{"compound": "Hf4AlC2As", "space_group": "P-6m2", "system": "on the lattice of Hf4SnC2As", "method": "SCAN", "mean density of states in a window of roughly ±0.2 eV centred on EF [states/eV per atom]": 0.398}
{"compound": "LiBi4Nb3O14", "space_group": "C2/c", "method": "r²SCAN", "CBM effective mass [m_e]": 1.37}
{"compound": "La4SeS3O4", "space_group": "Cm", "system": "at a pressure of 4 GPa", "method": "r²SCAN", "V/N [Å³/atom]": 19.1}
{"compound": "In3AlSn4", "space_group": "Cmmm", "method": "r²SCAN", "V/N [Å³/atom]": 25.8}
{"compound": "In3Sc2N5", "space_group": "C2/m", "system": "+1% uniaxial strain along [001]", "method": "PET-OMAD-S (machine-learned potential)", "V/N [Å³/atom]": 12.1}
{"compound": "CsIn4I5", "space_group": "R-3m", "method": "PET-OMat-S (machine-learned potential)", "V/N [Å³/atom]": 46.7}
{"compound": "TlIF6", "space_group": "R-3m", "method": "MN12-L", "CBM effective mass [m_e]": 1.09}
{"compound": "Ca2MoO5", "space_group": "C2", "method": "LDA", "calculated smallest direct gap [eV]": 2.974}
{"compound": "VWCN", "space_group": "P3m1", "system": "ε_[1-100] = +1.6%, uniaxial", "method": "LAK", "mean density of states in a window of roughly ±0.2 eV centred on EF [states/eV per atom]": 0.531}
{"compound": "Ta2Se3", "space_group": "P21/m", "system": "+1.5% equibiaxial strain in (001)", "method": "LAK", "mean density of states in a window of roughly ±0.2 eV centred on EF [states/eV per atom]": 0.367}
{"compound": "CaCoS2O8", "space_group": "C2/m", "system": "-0.5% uniaxial strain along [100]", "method": "HSE", "V/N [Å³/atom]": 12.5}
{"compound": "Ti2Pt6B", "space_group": "Fm-3m", "method": "PBEsol+SOC", "net magnetization [μ_B/atom]": 0.25}
{"compound": "Pt3Cu2Zn3", "space_group": "Immm", "method": "r²SCAN", "E_f [eV/atom]": -0.42}
{"compound": "HfZr2Co9", "space_group": "R-3m", "method": "r²SCAN", "V/N [Å³/atom]": 12.6}
{"compound": "Cd3SbBr3", "space_group": "Pm", "method": "MACE-MPA-0 (machine-learned potential)", "V/N [Å³/atom]": 39.4}
{"compound": "MoCo", "space_group": "Pmma", "method": "r2SCAN+rVV10", "V/N [Å³/atom]": 12.5}
{"compound": "LaMn2GeSi", "space_group": "I4mm", "method": "PBEsol+DMFT", "calculated energy band gap [eV]": 0.00}
{"compound": "Cr2GaN", "space_group": "R-3m", "method": "r²SCAN", "V/N [Å³/atom]": 11.7}
{"compound": "SrLiP", "space_group": "P63/mmc", "method": "optPBE-vdW", "elastic constant C33 [GPa]": 73.28, "elastic constant C44 [GPa]": 38.39, "VRH Poisson's ratio": 0.176, "longitudinal wave speed cL in a polycrystal [km s⁻¹]": 5.565, "speed of sound (shear waves, polycrystal) [km s⁻¹]": 3.488, "θD from elastic constants [K]": 405.9}
{"compound": "Ga2TeSe", "space_group": "P63mc", "method": "evGW0@r2SCAN", "calculated smallest direct gap [eV]": 1.646, "experiment": "GaTe0.5Se0.5 (alloy, monoclinic, C2/m): band gap = 1.8 eV (nanostructure, photoluminescence)"}
{"compound": "Ni2CuS6", "space_group": "C2/m", "system": "on the lattice of Ni2CuSe6", "method": "r2SCAN+D3(BJ)", "mean NN distance [angstrom]": 2.291, "average nearest-neighbor distance at the 3-coordinate S site [angstrom]": 2.365}
{"compound": "hcp Ru", "space_group": "P63/mmc", "system": "+1.6% biaxial strain in the (0001) plane, other dimensions held", "method": "CHGNet 0.3.0 (machine-learned potential)", "strain energy [meV/atom]": 13.97, "mean in-plane stress (negative in compression) [GPa]": 9.530}
{"compound": "YNiZn4", "space_group": "F-43m", "method": "r²SCAN", "mean density of states in a window of roughly ±0.2 eV centred on EF [states/eV per atom]": 0.629}
{"compound": "monoclinic ZrO2", "space_group": "P21/c", "system": "+2.25% shear strain between [100] and [010]", "method": "r²SCAN", "strain energy [meV/atom]": 2.482, "shearing stress [GPa]": 2.935}
{"compound": "fergusonite YNbO4", "space_group": "C2/c", "system": "+2.25% shear, axes [100] and [010]", "method": "GGA-PBEsol", "hole conductivity effective mass (directional harmonic mean) [m_e]": 1.778, "strain energy [meV/atom]": 1.186, "shearing stress [GPa]": 1.397}
{"compound": "GdRhGa", "space_group": "P-62m", "system": "same cell size and shape as LaRhGa", "method": "BEEF-vdW", "mean density of states in a window of roughly ±0.2 eV centred on EF [states/eV per atom]": 0.799, "spin polarization around the Fermi energy [%]": -4.71, "maximum spin magnetic moment on a single atom [μ_B]": 6.775}
{"compound": "Sr2Pt6Si", "space_group": "C2/m", "method": "r²SCAN", "unit cell dimension a [angstrom]": 9.837, "lattice parameter b [angstrom]": 5.691, "lattice constant c [angstrom]": 6.185, "volumetric mass density [g/cm^3]": 13.63, "mean NN distance [angstrom]": 2.583, "cell angle beta (conventional cell) [degrees]": 104.8}
{"compound": "Gd3Al", "space_group": "P4mm", "method": "GGA-PBEsol", "remark": "not the ground state", "mean density of states in a window of roughly ±0.4 eV centred on EF [states/eV per atom]": 1.482, "maximum spin magnetic moment on a single atom [μ_B]": 7.229}
{"compound": "YRuPO", "space_group": "P4/nmm", "system": "+1% equibiaxial strain in (001)", "method": "HSE", "mean density of states in a window of roughly ±0.2 eV centred on EF [states/eV per atom]": 0.238}
{"compound": "WTiO4", "space_group": "I41md", "system": "+1.6% equibiaxial strain in (001)", "method": "PET-MAD-S 1.6 (machine-learned potential)", "V/N [Å³/atom]": 11.0}
{"compound": "Al7PAs6", "space_group": "R3m", "method": "GGA-PBEsol", "hole conductivity effective mass (directional harmonic mean) [m_e]": 0.259}
{"compound": "orthorhombic Ta3N5", "system": "ε_[100] = +1.5%, uniaxial", "method": "GGA-PBEsol", "hole conductivity effective mass (directional harmonic mean) [m_e]": 0.545, "strain energy [meV/atom]": 2.308, "uniaxial stress σ (positive in tension) [GPa]": 4.068}